* Pb3S2Te (space group P-3m1): PET-MAD-S 1.6 (machine-learned potential) lowest q = 0 optical phonon frequency ν_opt (minus sign if imaginary) 34.89 cm⁻¹
* WNbCN (space group P3m1): WC+SOC computed electronic band gap 0.00 eV
* MoZrN2 (space group P-6m2), under uniaxial strain of -0.5% in the [1-100] direction: SCAN density of states within about 0.2 eV of the Fermi energy 0.422 states/eV per atom, average band velocity magnitude at EF 2.632 10⁵ m/s
* Cu3Ni2 (space group I4/mmm), under uniaxial strain of +3% in the [110] direction: r2SCAN meta-GGA (remark: doubtful) density of states within about 0.2 eV of the Fermi energy 0.724 states/eV per atom
* B3 MgO: DFT (PBE) (remark: without LO-TO splitting) highest Γ-point phonon frequency 479 cm⁻¹; vs measured: MgO (rocksalt, Fm-3m): highest zone-centre phonon = 396 cm⁻¹ (single crystal, 300 K, infrared spectroscopic ellipsometry)
* MoAg (space group P-6m2): MACE-MPA-0 (machine-learned potential) C44 37.43 GPa, Poisson's ratio (Voigt–Reuss–Hill average) 0.422
* Hf2MgCaP4 (space group P4/mmm): r2SCAN meta-GGA E_form -1.11 eV per atom
* VGaO4 (space group Pmc2_1), (001) biaxial strain, ε = -3%: PET-MAD-S 1.6 (machine-learned potential) cell volume per atom 10.5 Å^3/atom